We ran PBE+U on Co₄MnSbO₈ (C2/m) and found that its magnetic moment is 0.3 μB/atom. We ran PET-OMat-S (machine-learned potential) on Hg₃SSeTe (P3m1) and found that its lowest optical phonon frequency at Γ (imaginary shown as negative) is 15.86 cm^-1. When a two-dimensional structure of Bi₂Al₂As₃I₃ is calculated with optB88-vdW (remark: doubtful), the electron affinity χ is 4.4 eV. We ran LDA on Be12Co (I4/mmm) and found that its density of states within about 0.4 eV of the Fermi energy is 0.164 states/eV per atom. We ran PBE+D3(BJ) on ordered In₀.₅Ga₀.₅Se (P6̄m2) and found that its C33 is 38.80 GPa, its C44 is 9.31 GPa and its Voigt-Reuss-Hill Poisson ratio ν_VRH is 0.259. We ran rSCAN on chromium(III) vanadate (Cmmm) (relaxed from Cmmm) and found that its calculated band gap Eg is 0.0 eV. Experiment gives CrVO4 (Cmcm) an optical gap of 2.62 eV (from a Tauc plot for direct transitions, at room temperature, by optical absorption, on a pressed polycrystalline pellet). When tetragonal LaOBiS₂ is calculated with PBE+D3(BJ), the volume is 22 A^3/atom. When anti-La2O3-type Mg₃Sb₂ ((0001) biaxial strain, ε = -2.25%) is calculated with MACE-MPA-0+D3(BJ) (machine-learned potential), the energy difference ΔE with respect to the unstrained lattice is 7.368 meV/atom and the average in-plane normal stress (+ tensile, − compressive) is -2.114 GPa. We ran LDA on Si₃C₅ (P4̄3m) and found that its volume is 9 A^3/atom. When WMoS₂Te₂ (P3m1) ((0001) biaxial strain, ε = +1.5%) is calculated with PET-OMat-S+D3(BJ) (machine-learned potential) (remark: without LO-TO splitting), the top zone-centre optical mode is 419 cm^-1. When 4H-stannic sulfide is calculated with rev-vdW-DF2, the volume is 23 A^3/atom. When the Co-Ni-Cu compound Co₂NiCu₂ (P3m1) (under uniaxial strain of +1.5% in the [0001] direction, other dimensions fixed) is calculated with PBEsol, the max. atomic spin moment ms is 1.632 μB and the applied uniaxial stress (σ > 0 for tension) is 5.082 GPa. We ran r2SCAN on Ba₂CrOF₆ (Cc) and found that its magnetic moment is 0.2 μB/atom. We ran PET-OMat-S (machine-learned potential) on barium titanium tin oxide (Ba₂TiSnO₆) (Pmm2) ((010) biaxial strain, ε = +0.5%) and found that its volume is 14 A^3/atom. When ordered Ge₀.₅Si₅.₅C (R3m) ((0001) biaxial strain, ε = -1.2%) is calculated with PBEsol, the density of states within about 0.4 eV of the Fermi energy is 0.135 states/eV per atom, the energy difference ΔE with respect to the unstrained lattice is 3.013 meV/atom and the average in-plane normal stress (+ tensile, − compressive) is -2.194 GPa. We ran SevenNet-l3i5 (machine-learned potential) on tungsten rhenium oxide (WReO₆) (P4/mmm) (+2.4% [001]/[100] shear strain) and found that its energy difference ΔE with respect to the unstrained lattice is 1.439 meV/atom and its tangential stress is 1.373 GPa. We ran PET-MAD-S 1.6 (machine-learned potential) on Mg₂AsBr (R3m) and found that its volume is 29 A^3/atom. When lithium hexafluoromanganate(IV) (P4₂/mnm) is calculated with MACE-MPA-0 (machine-learned potential), the volume is 11 A^3/atom. As measured, Li2MnF6 (P-3m1) has a volume of 10.44 Å³/atom (diffraction). When cesium palladium silver fluoride (Cs₂PdAgF₆) (Fm3̄m) is calculated with WC, the density of states within about 0.2 eV of the Fermi energy is 0.406 states/eV per atom. We ran Stillinger-Weber (force field) on Hg₂Zn₄Se₃Te₃ (P3m1) and found that its C44 is 20.17 GPa, its Voigt-Reuss-Hill Poisson ratio ν_VRH is 0.334, its longitudinal sound speed in the polycrystalline material is 3.677 km/s, its transverse elastic wave velocity in the polycrystal is 1.836 km/s and its Debye temperature from elastic constants is 204.3 K. When ordered Si₀.₁₂₅Ge₀.₈₇₅ (Pmm2) ((001) biaxial strain, ε = +0.5%) is calculated with LDA, the energy difference ΔE with respect to the unstrained lattice is 0.618 meV/atom and the average in-plane normal stress (+ tensile, − compressive) is 0.909 GPa. We ran HSE06 on a sheet of MoS3 and found that its calculated band gap Eg is 0.9 eV. We ran SCAN on strontium magnesium antimonide (SrMg₂Sb₂) (P3̄m1) and found that its directionally averaged hole effective mass (harmonic mean) is 0.251 m₀. When YAl3N4 (Pm) is calculated with PBE, the electron band mass is 0.28 m₀.